dissociative electron attachment to gas-phase OsCl yielding Cl⁻ and Os was studied in CCSD(T)//ωB97X-D3(BJ) (remark: not checked against measurements; includes a large, rough spin-orbit shift), where its 0 K thermochemical limit for the reaction equals -0.14 eV.
An iron substitutional on aluminum in alpha-Al2O3 (space group #167) (charge -2, spin 3/2, about C3 symmetry, nucleus: Fe with 6 O at 2.02 to 2.29 Å, part of the defect and with the most spin) was studied in HSE06, where its site spin magnetisation (Voronoi-cell integration) equals 2.814 electrons, its site-projected net spin of s character (PAW sphere) equals 0.012 electrons, its net p-electron spin within the atom's projector augmented-wave sphere equals 0.022 electrons and its d contribution to the site's PAW-sphere spin magnetisation equals 2.743 electrons.
oxygen vacancy near the interface of germanium (001) with GeO2 (4.9 Å into the amorphous GeO2 from interface 2, at a site bonded to 2 Ge) was studied in HSE06 (remark: one site in one model; one charge is only metastable; not converged with the cell's size; this method missed its lab check), where its thermodynamic transition level ε(+2/0) relative to the valence band maximum of amorphous GeO2 equals 3.28 eV, its thermodynamic transition level (+2/0), energy below the conduction band minimum of amorphous GeO2 equals 1.91 eV, its +1/0 trap level above the germanium valence band edge equals -0.05 eV, its thermodynamic transition level (+1/0), energy below the conduction band minimum of Ge equals 0.71 eV, its thermodynamic transition level ε(+1/0) relative to the valence band maximum of amorphous GeO2 equals 3.26 eV and its thermodynamic transition level (+1/0), energy below the conduction band minimum of amorphous GeO2 equals 1.92 eV.
the aqueous equilibrium [Ga(C6H5N3)(H2O)5]³⁺ ⇌ [Ga(C6H5N3)(OH)(H2O)4]²⁺ + H⁺ (ligand, in any protonation state: benzotriazole) was studied in r2SCAN-D4/SMD//B3LYP-D4 with no outer waters and a literature proton hydration energy (remark: the same calculation in ωB97M-V/SMD missed its lab check; the method's mean absolute error on like measurements is 4.0 log units), where its pKa value at 25 °C equals -2.9.
A surface O atom (bonded to H and Ta, and to Al of the adsorbate; 2.2 Å below the adsorbate-free surface's top heavy atom) beside the adsorbed product of the step O-H* + AlMe3 → O-AlMe2* + CH4 on amorphous Ta2O5 with 4.7 OH per nm² (coverage 0.79 per nm²) was studied in r2SCAN+rVV10 (remark: one small patch, and a learned potential made the glass; the surface is metastable, as it has a lower form; the product may have lower forms), where its O–H bond length equals 0.96 angstrom, its O–Ta bond length equals 2.13 angstrom and its O–Al(ads) bond length equals 1.88 angstrom.
Within r2SCAN+rVV10//rev-vdW-DF2, the formation of 2 N* from surface-bound N2 on the (110) facet of Mo with NH already adsorbed at an areal density of 12.5 nm⁻² (1.12 nm² cell) (remark: the same calculation in rev-vdW-DF2 missed its lab check on clean surfaces' barriers; the layer rearranges into a higher form than its reference, and a lower one may exist) is found to have a transition-state energy relative to the adsorbed reactant of 1.09 eV, a reverse barrier referenced to the products adsorbed separately of 3.09 eV, a transition-state energy referenced to the vapour-phase reactant of 0.46 eV and an ETS(covered) − ETS(clean), both relative to the gas phase of 1.57 eV.
An O atom (neighbours In at 2.09 Å (which has 6 O), In at 2.09 Å (4 O), In at 2.10 Å (6 O); 2.4 Å from the defect) at interstitial H (charge -1; as H on metal; nearest metals Ga at 1.7 Å, Ga at 1.8 Å, In at 2.7 Å, Zn at 3.0 Å and Ga at 3.3 Å) in In-Ga-Zn oxide (amorphous, 2:1:2 metal atomic ratio) was studied in LAK on r2SCAN geometries (remark: such values missed their lab check; a learned potential made the glass; usually not the lowest form at this charge), where its electric quadrupole coupling constant C_Q of the O-17 nucleus equals 5.15 MHz and its quadrupolar asymmetry parameter ηQ equals 0.55.
the gas-phase dissociation CHF2CN → CHF2 + CN (parent molecule: difluoroacetonitrile) was studied in CCSD(T)//ωB97X-D3(BJ) (remark: not checked against measurements), where its bond cleavage energy at 0 K equals 4.78 eV.
SiI2 on MnP-type RhSi(011), Si-terminated, in the b < a < c axis setting was studied in RPBE//rev-vdW-DF2 (remark: the same calculation in rev-vdW-DF2 missed its lab check; some starts fell apart, so it may be short-lived), where its adsorption energy ΔE_ads (exothermic negative) equals -1.94 eV and its energy of formation from HI(g), SiH4(g) and H2(g) equals -1.97 eV.
Within DD-RSH-CAM, the potassium interstitial in polar orthorhombic ZrO2 (remark: a lower state may be missing; the carriers may be the host's own; this method missed its lab check on levels) is found to have a luminescence band width at 300 K for capture of a hole by the defect with charge 0 of 0.71 eV.
Within HSE06-D3(BJ)//r2SCAN+rVV10, the reaction ZrCl4 → ZrCl3* + Cl* (dissociative adsorption) on bare Si(100), with buckled dimers (p(2×2)) (1.18 nm² cell) (remark: r2SCAN+rVV10 missed its lab check on barriers; a higher saddle may lie on the way; the saddle covers only a later part of the step) is found to have an activation energy from the adsorbed state of -0.02 eV, a ΔETS (vs. separated reactants) of -1.92 eV, a ΔE‡_rev of 0.06 eV and an overall barrier height, max(Ej − Ei) over all states i and later states j of 0.00 eV.
An O atom (bonded to 3 In and 1 Zn; to 3 In and 2 Zn without the defect; 2.66 Å from the defect) at an O vacancy holding one H (charge +1; as H on metal; the missing O was bonded to 3 In and 1 Zn; nearest metals Zn at 2.0 Å, In at 2.1 Å, In at 2.2 Å, In at 2.7 Å and Zn at 2.8 Å) in a-In-Zn-O (cation ratio In:Zn = 1:3) was studied in HSE06 on r2SCAN geometries (remark: such values missed their lab check; a learned potential made the glass), where its electric quadrupole coupling constant C_Q of the O-17 nucleus equals 5.87 MHz.
The reaction Ta-N + H2O → Ta-OH + H-N of one molecule with one Ta-N bond in Ta3N5 with an amorphous structure (at one 2.06 Å bond picked for a low transition state, with the attacked Ta bonded to 6 N, and the leaving N to 3 Ta at angles of 103° and 119° to the bond) was studied in r2SCAN+rVV10 (remark: this method missed its lab check on reaction energies; a learned potential made the glass; other bonds change too; the search is unsure in glasses with a metal; the attacked bond doesn't fully break), where its energy change on reaction, starting from the free gas and the gas-free glass (negative when favoured) equals -0.90 eV.
Within HSE06, an iron substitutional on hafnium in m-HfO2 (charge 0, spin 2, about C1 symmetry) (remark: the ground state is unsure) is found to have a total net spin on iron atoms of 3.78 electrons, a total net spin on hafnium atoms of 0.03 electrons and a total net spin on oxygen atoms of 0.19 electrons.
the reaction RuCl(CO)* → Ru(CO)* + Cl* on Ru/Si-terminated CsCl-type RuSi(110) was studied in harmonic transition-state theory on RPBE//rev-vdW-DF2, where its log10 kf(200 °C) in s⁻¹ equals 4.0, its log10 kf(300 °C) in s⁻¹ equals 5.6, its log10 kf(400 °C) in s⁻¹ equals 6.6 and its lg(k_rev/s⁻¹) at 300 °C, site-normalised, unit coverages equals 11.7.
Within RPBE, Pd5Ca (space group #191) is found to have a cell length a of 5.402 angstrom and a lattice parameter c of 4.5106 angstrom. When Pd5Ca (P6/mmm) is measured, a = 5.147, c = 4.224 Å (diffraction).
Tricarbonyl(1,3-cyclohexadiene)ruthenium adsorbed on a full inhibitor layer of butylphosphonic acid (bound by BuPO3H2 + OH* → PC4H10O3* + H2O; 3.4 per nm²) on amorphous SiO2 surface bearing 4.1 OH groups per nm² (1.45 nm² cell) was studied in transition-state theory on r2SCAN+rVV10 (remark: not checked against measurements; one patch of a glass that a learned potential made; the slab has a lower form; with estimated vibrations), where its Arrhenius Ea for molecular desorption at 250 °C equals 0.54 eV, its log10 A (s⁻¹), molecular desorption, 250 °C equals 18.1, its log10[k_des,mol (s⁻¹)] at 150 °C equals 11.6 and its log10[k_des,mol (s⁻¹)] at 250 °C equals 12.8.
Within vdW-DF2, N2H4 adsorbed on Ir(111), with a quarter layer of O in fcc hollows (2×2) (coverage 0.98 per nm², intact) (remark: not checked against measurements) is found to have an adsorbate binding energy Eb (more negative = stronger binding) of -1.36 eV.
Within LDA on r2SCAN+rVV10 geometries, a wurtzite Al0.67Sc0.33N(0001) capacitor with short-circuited Pt(111) electrodes (8 cation planes thick, ordered alloy with zigzag chains of the rarer cation, fcc Pt strained to fit the film, abrupt single-domain model, with 1/3 N removed and 1/3 O added for each outermost cation at its top interface, polarized away from the top interface) (remark: not checked against measurements) is found to have an out-of-plane electric field E_film (negative if opposed to the polarization P) of 0.9 MV/cm.
The vacancy–oxygen complex (Va_Si–O_C) in 3C-SiC (space group #216) (3C polytype, charge 0, spin 1, about C3v symmetry, nucleus: O with 3 Si at 1.83 Å, part of the defect, 3.46 Å from the atom with the most spin) was studied in r2SCAN on HSE06 geometries, where its ¹⁷O quadrupole coupling constant equals 7.00 MHz and its site spin magnetisation (Voronoi-cell integration) equals 0.001 electrons.
Within PBE0-D3(BJ), gaseous In(CH2Ph)Cl2 is found to have a dipole moment of the molecule, μ of 3.80 D, a highest occupied molecular orbital eigenvalue, ε_HOMO of -7.03 eV, a calculated H-L gap of 5.03 eV, a ZPE of 316.3 kJ/mol, a standard-state entropy at 298 K of 454 J/(mol K) and a calculated harmonic wavenumber of the strongest IR absorption band of 365 cm⁻¹.
A lithium substitutional on gallium in beta-Ga2O3 (on the Ga site with 4 O neighbours at a mean 1.84 Å, net spin 3 μB at charge +1 and 2 μB at charge 0, in a metastable form at charge 0) was studied in DD-r2SCAN (remark: the spin is unsure; the host also self-traps holes; such barriers missed their lab check, and real ones can be far lower), where its Marcus barrier height for hole trapping at the defect with charge 0 equals 0.06 eV.
atomic H on the Co/Si-terminated CoSi2(110) surface (1.2 H atoms/nm², most stable site) was studied in BEEF-vdW on rescaled rev-vdW-DF2 geometries (remark: the same calculation in rev-vdW-DF2 missed its lab check on pure metals), where its hydrogen adsorption energy E_ads referenced to gas-phase 1/2 H2 (negative values are exothermic) equals -0.10 eV.
The vacancy–vacancy complex (Va_O–Va_In) in bixbyite In2O3 (charge 0, spin 1/2, on the In site with 6 O at a mean 2.19 Å, about C1 symmetry, nucleus: O with 3 In at 2.11 to 2.13 Å, 2.99 Å from the atom with the most spin) was studied in HSE06 (remark: this charge is never the stable one), where its net p-electron spin within the atom's projector augmented-wave sphere equals 0.023 electrons.